Calculated properties

## tetragonal gold gallium sulfide (AuGaS2) (#122)
HSE results
remark: doubtful: two programs disagree under PBEsol
computed bandgap: 1.09 eV

## orthorhombic SrSnO3 (#62), strained +3.6% in shear between [001] and [010]
r2SCAN+D3(BJ)-ATM results
conduction-band effective mass: 0.36 m_e

## tetragonal intermetallic CoNi2Pd2Cu3 (#99)
PET-OMat-S (machine-learned potential) results
mean atomic volume: 12.4 A^3/atom

## C40 TiSi2, pressurized to 1.5 GPa
WC results
mean atomic volume: 13.8 A^3/atom
observed: TiSi2 (Fddd) at ambient pressure: volume 14.14 Å³/atom (diffraction)

## cubic ordered YAs0.75P0.25 (#221)
r2SCAN+SOC results
computed bandgap: 0.00 eV

## orthorhombic lead cadmium selenide (Pb3CdSe4) (#38), pressurized to 3 GPa
r2SCAN+rVV10 results
remark: doubtful
optical constant k at λ = 589 nm: 1.727

## tetragonal nickel iron gallium nitride (Ni2FeGaN) (#123)
HSE results
net spin moment: 0.48 μ_B/atom

## Y4Te3S4 (C2/m)
HSE results
lattice parameter a: 6.723 angstrom
unit-cell parameter b: 13.83 angstrom
c: 6.713 angstrom
theoretical density: 4.735 g cm⁻³
avg. NN distance rNN: 2.742 angstrom
lattice angle β of the conventional cell: 103.1 degrees